First-principles data

[DFT (r2SCAN)] alpha-NiMoO4 in C2/m: largest on-site spin moment = 1.659 μ_B; vs experiment: ordered moment = 1.45 μB (for Ni, 1.5 K, neutron powder diffraction)
[hybrid DFT (HSE06)] CrCdO6I in P312, (11-20) surface, 5.1 Å film (remark: not the ground state): largest on-site spin moment = 0.900 μ_B
[hybrid DFT (HSE06)] monoclinic Ca2ScOsO6 in P21/c (remark: not the ground state): largest on-site spin moment = 1.680 μ_B
[DFT (PBEsol)] monoclinic BaSrCrO4 in P21/m: largest on-site spin moment = 1.465 μ_B
[PBEsol+SOC] trigonal Mg2NiO3 in P-3m1: largest on-site spin moment = 1.526 μ_B, maximum absolute site-resolved orbital moment m_orb = 0.136 μ_B
[hybrid DFT (HSE06)] RuAgCu2, (11-20) thin film, film thickness ~8 Å (remark: doubtful): largest on-site spin moment = 1.438 μ_B
[LDA+U] thortveitite-type Co2P2O7: largest on-site spin moment = 2.659 μ_B
[hybrid DFT (HSE06)] pyrite-type SiN2, substitutional B impurity at the N site (B_N), substitution level 1/16 (remark: doubtful: two programs disagree under PBEsol): largest on-site spin moment = 0.541 μ_B
[r²SCAN+D3(BJ)] 2H-SnS2 in P-3m1, Ta substituting for Sn, 1 in 9: largest on-site spin moment = 0.403 μ_B
[hybrid DFT (HSE06)] α-Zn2SiO4, substitutional Sb impurity at the Zn site (Sb_Zn) (site 2 of 2), substitution level 1/12 (remark: doubtful: differences from other cells or methods may come from unequal k-meshes, smearings or other settings): largest on-site spin moment = 0.165 μ_B
[hybrid DFT (HSE06)] tetragonal Mo4AlS8 in I-4m2, (001) surface plane, film thickness 9.7 Å: largest on-site spin moment = 0.256 μ_B
[r²SCAN+rVV10+SOC] tetragonal FeWO4Cl in P4/nmm, 2D sheet, 1-layer (remark: not the ground state): largest on-site spin moment = 4.043 μ_B, maximum absolute site-resolved orbital moment m_orb = 0.005 μ_B
[DFT (r2SCAN)] tetragonal KNa2CrO4 in I-42m, (100) surface plane, film thickness 14.4 Å: largest on-site spin moment = 0.845 μ_B
[PBEsol+SOC] tetragonal GdZnAsO in P4/nmm: largest on-site spin moment = 6.720 μ_B, maximum absolute site-resolved orbital moment m_orb = 0.028 μ_B
[hybrid DFT (HSE06)] hexagonal MoMnGaC in P63mc: largest on-site spin moment = 3.191 μ_B
[DFT (r2SCAN)] tetragonal HfGeO4 in I41/a, substitutional Ru impurity at the Hf site (Ru_Hf), 12.5% Ru doping (remark: doubtful: differences from other cells or methods may come from unequal k-meshes, smearings or other settings): largest on-site spin moment = 1.351 μ_B
[PBEsol+SOC] beta-MgMoO4 in C2/m, P substituting for Mg (site 1 of 2), 25% P (remark: doubtful: differences from other cells or methods may come from unequal k-meshes, smearings or other settings): largest on-site spin moment = 0.660 μ_B
[hybrid DFT (HSE06)] Rb2LiTiCl6 in P-3m1, (10-10) surface, 12.1 Å film: largest on-site spin moment = 0.861 μ_B
[HISS] rhombohedral VMn3Te8 in R-3m, 2D sheet, 1-layer: largest on-site spin moment = 4.064 μ_B
[PBEsol+U] monoclinic Gd2Si2O7 in C2/m: largest on-site spin moment = 6.847 μ_B
[hybrid DFT (HSE06)] tetragonal MnIr2Co in P4/mmm: largest on-site spin moment = 3.857 μ_B
[hybrid DFT (HSE06)] trigonal BaCoO2 in P3121, (10-10) surface plane, film thickness 16.4 Å: largest on-site spin moment = 2.563 μ_B
[rev-vdW-DF2+SOC] trigonal BaSrNiF6 in P3m1: largest on-site spin moment = 1.653 μ_B, maximum absolute site-resolved orbital moment m_orb = 0.150 μ_B
[DFT (r2SCAN)] triclinic NiTa2F12 in P-1: largest on-site spin moment = 1.776 μ_B